DFT results

WMoO<sub>6</sub> (space group P4cc), -1% biaxial strain in the (100) plane by CHGNet 0.3.0 (machine-learned potential) => volume 14.3 A^3/atom
InBNP (space group P3m1) by PBE+D3(BJ) => volume 16.0 A^3/atom
GeSi<sub>3</sub>O<sub>8</sub> (space group Immm), -1.5% biaxial strain in the (010) plane by PET-OMat-S (machine-learned potential) => volume 8.2 A^3/atom
niobium dioxide (space group C2/m), -4.5% uniaxial strain along [001] by DFT (PBE) => volume 13.5 A^3/atom; vs measured: unstrained NbO2 (I41/a): volume 11.72 Å³/atom (diffraction)
TaNbAs<sub>2</sub> (space group Imm2), +1% biaxial strain in the (001) plane by optB88-vdW => volume 18.1 A^3/atom
Y<sub>3</sub>C<sub>2</sub>Br (space group P-3m1), -0.75% biaxial strain in the (0001) plane by PET-OMat-S (machine-learned potential) => volume 19.6 A^3/atom
Zn5Ga (space group P-6m2), -3% uniaxial strain along [1-100] by PET-MAD-S 1.6 (machine-learned potential) => volume 15.1 A^3/atom
ZrHfGe<sub>2</sub> (space group Pmmn) by DFT (PBE) => volume 19.2 A^3/atom
GaSc<sub>4</sub>Al<sub>2</sub>N<sub>7</sub> (space group I4mm), +0.75% biaxial strain in the (110) plane by DFT (PBE) => volume 10.7 A^3/atom
ferroselite (iron diselenide) by TPSS (remark: doubtful) => volume 16.6 A^3/atom; vs measured: volume 16.48 Å³/atom (50 K, diffraction)
indium (space group P6<sub>3</sub>/mmc) by PET-OMat-S (machine-learned potential) => volume 27.6 A^3/atom; vs measured: In (I4/mmm): volume 25.49 Å³/atom (diffraction)
Sr<sub>3</sub>SiSe (space group P3m1), at 4 GPa by PET-OMat-S (machine-learned potential) => volume 30.7 A^3/atom
Al<sub>2</sub>SiO<sub>5</sub> (space group C2/c) by DFT (PBEsol) => volume 8.5 A^3/atom; vs measured: Al2SiO5 (P-1): volume 9.13 Å³/atom (diffraction)
scandium aluminate (space group C2/m), -2.25% uniaxial strain along [100] by rigid-ion Morse (force field) => volume 10.8 A^3/atom; vs measured: unstrained ScAlO3 (Pnma): volume 9.30 Å³/atom (diffraction)
TaInS2 (space group P-6m2) by DFT (PBE) => volume 21.5 A^3/atom
WTeO<sub>6</sub> (space group Fm-3m) by MACE-MPA-0 (machine-learned potential) => volume 14.1 A^3/atom
HfTi<sub>4</sub>N<sub>5</sub> (space group I4/m), -4.5% biaxial strain in the (100) plane by DFT (PBEsol) => volume 9.2 A^3/atom
PbOsPAs (space group P3m1) by DFT (PBEsol) => volume 23.6 A^3/atom
Nb<sub>5</sub>Al<sub>2</sub>C<sub>3</sub> (space group R-3m) by SevenNet-l3i5 (machine-learned potential) => volume 14.1 A^3/atom
VReSe<sub>4</sub> (space group P-6m2), at 3 GPa by rev-vdW-DF2 => volume 18.5 A^3/atom
titanium monosilicide (space group Cmmm) by vdW-DF2 => volume 15.7 A^3/atom
FeCoNi<sub>2</sub> (space group Pmm2) by DFT (PBEsol) => volume 10.6 A^3/atom
manganese(II) selenide (space group I-4m2), -1.2% biaxial strain in the (110) plane by SevenNet-0 (machine-learned potential) (remark: doubtful) => volume 26.2 A^3/atom; vs measured: unstrained MnSe (P63mc): volume 24.70 Å³/atom (diffraction)
MoSb (space group P-6m2) by DFT (r2SCAN) => volume 19.7 A^3/atom
3R-MoSSe, -1% uniaxial strain along [11-20] by PBE+D3(BJ) => volume 18.2 A^3/atom
Co<sub>2</sub>PdNi<sub>4</sub> (space group R-3m), +1.2% biaxial strain in the (0001) plane by EAM (force field) => volume 11.9 A^3/atom
Cu<sub>2</sub>AuAl (space group Fm-3m) by DFT (PBE) => volume 14.2 A^3/atom
hcp strontium by DFT (PBEsol) => volume 52.4 A^3/atom; vs measured: Sr (Fm-3m): volume 56.32 Å³/atom (diffraction)
In<sub>2</sub>PN (space group P-4m2) by PET-OMAD-S (machine-learned potential) => volume 20.0 A^3/atom
B<sub>2</sub>NP (space group R3m) by RPBE => volume 8.9 A^3/atom
Ge<sub>2</sub>Ga<sub>2</sub>Te<sub>5</sub> (space group R3m) by DFT (LDA) => volume 25.8 A^3/atom
rock salt aluminum arsenide, +1.5% biaxial strain in the (001) plane by GFN1-xTB (tight binding) => volume 17.0 A^3/atom; vs measured: unstrained AlAs (F-43m): volume 22.67 Å³/atom (diffraction)